Crystal, Symmetry, System, lab value, Method, Remark, Mean atomic volume [A^3/atom]
wurtzite ZnSe, P63mc, -, volume 22.39 Å³/atom (diffraction), DFT-PBEsol, -, 22.5
NiPd, Pm-3m, under 1.5 GPa pressure, -, SevenNet-0 (machine-learned potential), -, 13.0
GaInSeTe, P-3m1, "biaxial ε∥ = +1%, (0001) plane", -, MACE-MPA-0+D3(BJ) (machine-learned potential), -, 30.0
AlMn2O6Ta, Fm-3m, -, -, MACE-MPA-0 (machine-learned potential), not the ground state, 11.4
nitratine (NNaO3), R-3c, "ε_[11-20] = -1%, uniaxial", unstrained NNaO3 (R-3c): volume 12.69 Å³/atom (diffraction), DFT-PBE, -, 13.1
anatase-type SnO2, I41/amd, -, SnO2 (P42/mnm): volume 11.92 Å³/atom (diffraction), CHGNet 0.3.0 (machine-learned potential), -, 14.3
N11Na3V6, P4bm, "biaxial ε∥ = +3.6%, (100) plane", -, PET-MAD-S 1.6 (machine-learned potential), -, 14.8
AlGa2S6Sc, Cm, under 3 GPa pressure, -, PET-OMAD-S (machine-learned potential), -, 18.7
HfO8Si2Zr, C222, "ε_[100] = -1%, uniaxial", -, PET-OMAD-S (machine-learned potential), -, 11.3
TaNbC2, P-6m2, at 5 GPa, -, DFT-PBE, -, 12.9
ordered Zr0.5Ti0.5O2, C2/m, "biaxial ε∥ = -1%, (001) plane", -, rigid-ion Morse (force field), -, 12.7
VMnFe4, P-6m2, +1.5% biaxial strain in the (0001) plane, -, DFT-PBEsol, doubtful, 11.6
Ba2O6SnZr, Fm-3m, -, -, PW91, -, 14.9
KLaO2, P63/mmc, under 1.5 GPa pressure, KLaO2 (R-3m) at ambient pressure: volume 18.49 Å³/atom (diffraction), SevenNet-0 (machine-learned potential), -, 21.8
CSi, P3m1, "biaxial ε∥ = -1.2%, (10-10) plane", unstrained CSi (R3m): volume 10.33 Å³/atom (diffraction), PET-MAD-S 1.6 (machine-learned potential), -, 10.1
CaF2-type CoSi2, -, under 4 GPa pressure, CoSi2 (Fm-3m) at ambient pressure: volume 12.87 Å³/atom (diffraction), CHGNet 0.3.0 (machine-learned potential), -, 12.5
Mo3N2, R3m, -, -, DFT-PBE, -, 11.3
ordered W0.25Mo0.75S2, Imm2, "biaxial ε∥ = -0.75%, (010) plane", -, GFN1-xTB (tight binding), doubtful: it relaxed to a cell whose proportions differ from the given one's by over 8%, 17.4
AgLaOS, I-4m2, -, AgLaOS (P4/nmm): volume 18.53 Å³/atom (diffraction), DFT-PBE, -, 20.6
F8GePb2Sn, P4mm, -, -, r²SCAN+rVV10, -, 15.0
Y2O3, P-421c, +2.4% biaxial strain in the (110) plane, unstrained Y2O3 (Ia-3): volume 14.81 Å³/atom (diffraction), CHGNet 0.3.0 (machine-learned potential), -, 19.1
N8Si3Zr3, R3, -, -, DFT-PBE, -, 12.0
Mo3N4Nb, P-6m2, "biaxial ε∥ = -1%, (10-10) plane", -, PET-OMat-S (machine-learned potential), -, 10.2
Ni3Sb2Sn2, Cm, -, -, DFT (LDA), -, 17.4
Al3La2Pb, Pmm2, -, -, DFT-PBE, -, 26.9
montroydite (HgO), Pnma, -, volume 16.07 Å³/atom (diffraction), DFT (LDA), -, 14.3
Mg2O3Zn, P-3m1, "biaxial ε∥ = -1%, (0001) plane", -, PET-OMat-S (machine-learned potential), -, 9.7
TiO2(B), C2/m, -, TiO2 (P42/mnm): volume 10.38 Å³/atom (diffraction), DFT-PBEsol, -, 11.8
Mo3ReS5Se3, P3m1, "ε_[11-20] = +2.4%, uniaxial", -, r²SCAN+D3(BJ), -, 18.9
AgAsClNi, R3m, under 20 GPa pressure, -, DFT-PBEsol, -, 14.4
AsBaFZn, P4/nmm, "ε_[100] = -0.8%, uniaxial", -, PET-OMAD-S+D3(BJ) (machine-learned potential), -, 19.9
Cd4SSe2Te, Pmm2, -, -, DFT-PBEsol, -, 28.7